First-principles data

Task: estimate the PBE result for a (010) slab of CN2Ta3 (Amm2) (18.3 Å thick film) (remark: doubtful: it includes the strain energy of another functional's geometry).
Answer: surface energy 3.18 J/m2

Q: What does MACE-MPA-0 (machine-learned potential) give for a (001) slab of titanium dioxide-II (Pbcn) (9.9 Å thick film)?
A: The surface energy is 0.77 J/m2.
In experiments on TiO2 (rutile, P42/mnm), the mean surface energy is 2.2 J/m² (surface enthalpy).

Q: What does PBE give for a sheet of HfSnS3Se (Cm) (2 layers) (remark: doubtful)?
A: The ionization potential is 6.50 eV.

Task: estimate the optB88-vdW result for AlAuLaMg (F-43m) (remark: doubtful: it includes the strain energy of another functional's geometry).
Answer: formation energy -0.54 eV/atom

Task: estimate the BLYP result for the (001) surface of BiAsO4 (I41/a) (11.6 Å film) (remark: doubtful: it includes the strain energy of another functional's geometry).
Answer: surface energy 0.27 J/m2

Q: What does PBE give for a neutral O vacancy in WO2 (Cmcm) (24-atom cell) (remark: doubtful: the average over energy may be far from the value at the Fermi level itself, and can even change the other way)?
A: The density of states within about 0.4 eV of the Fermi level is 0.697 states/eV per atom.

Task: estimate the PBEsol result for CoNb3S6 (P6322).
Answer: formation energy -1.15 eV/atom

Q: What does PBEsol give for a neutral nitrogen monovacancy (V_N) in NRuW (P4/nmm) (24 atoms per supercell)?
A: The density of states within about 0.4 eV of the Fermi level is 0.682 states/eV per atom.

Q: What does PBEsol give for a (110) slab of α′-CoFe (5.9 Å thick film)?
A: The magnetic moment is 2.22 μB/atom.

Q: What does MS2 give for a (110) slab of zinc-blende gallium arsenide (10.2 Å thick film) (remark: doubtful: it includes the strain energy of another functional's geometry)?
A: The surface energy is 0.71 J/m2.
As measured, it has a surface energy of 0.86 J/m² (zinc-blende, (110) face).

Q: What does PBEsol give for AuNa3 (Fm-3m)?
A: The volume is 23.7 Å³/atom.

Q: What does r2SCAN give for the (0001) surface of SnO2 (P3121) (10.6 Å film)?
A: The surface energy is 0.67 J/m2.

Task: estimate the PBE result for a (100) slab of FeB-type titanium monosilicide (13.1 Å thick film).
Answer: density of states within about 0.2 eV of the Fermi level 0.549 states/eV per atom

Task: estimate the PW91 result for WS2 (tungsten disulfide) (Pmn21) (remark: doubtful: it includes the strain energy of another functional's geometry).
Answer: formation energy -0.65 eV/atom
In experiments on WS2 (P63/mmc), the formation enthalpy is -259.4 kJ/mol, or -0.8962 eV/atom (thermochemical tables).

Task: estimate the PBE result for AlTaO4 (aluminum tantalate) (Cmc21).
Answer: calculated band gap 3.27 eV

Task: estimate the PET-OMat-S (machine-learned potential) result for a (010) slab of AgAl3 (R-3m) (8.7 Å thick film).
Answer: surface energy 0.86 J/m2

Task: estimate the AM05 result for niobium substituting for titanium (Nb_Ti) (site 1 of 2) in N4ScTi3 (R-3m) (doped with 8.33% niobium).
Answer: density of states within about 0.4 eV of the Fermi level 0.346 states/eV per atom

Q: What does r2SCAN give for a neutral silver-on-gold antisite defect (Ag_Au) (next to 6 Ag and 6 Au) in Ag3Au3In2 (P2) (32 atoms per supercell)?
A: The mean outward shift of the defect site's first shell of neighbours is -0.003 Å and the largest shift of a host atom is 0.028 Å.

Task: estimate the PBE result for Pt4SiGe (Cmmm).
Answer: bulk modulus 192 GPa

Q: What does HSE06 give for SnGe3Se4 (P21/m)?
A: The calculated smallest direct gap is 0.987 eV.

Task: estimate the HSE06@PBE result for a neutral gallium-on-aluminum antisite defect (Ga_Al) (site 2 of 4) in Al4Ga3P7 (R3m) (42 atoms per supercell).
Answer: calculated widest gap near the Fermi level 2.256 eV and calculated gap between filled and empty levels 2.256 eV

Task: estimate the PBE result for Al2Ge2O7 (C2/c) (remark: doubtful: it includes the strain energy of another functional's geometry).
Answer: formation energy -2.22 eV/atom

Q: What does PBE give for a (11-20) slab of RhGe (rhodium germanide) (P63mc) (3.7 Å thick film)?
A: The surface energy is 0.31 J/m2.

Q: What does r2SCAN+rVV10 give for chalcostibite copper antimony disulfide?
A: The formation energy is -0.38 eV/atom.
In the lab, CuSbS2 (Pnma) shows a formation enthalpy of -127 kJ/mol, or -0.329 eV per atom (at 298 K, by electromotive force measurements).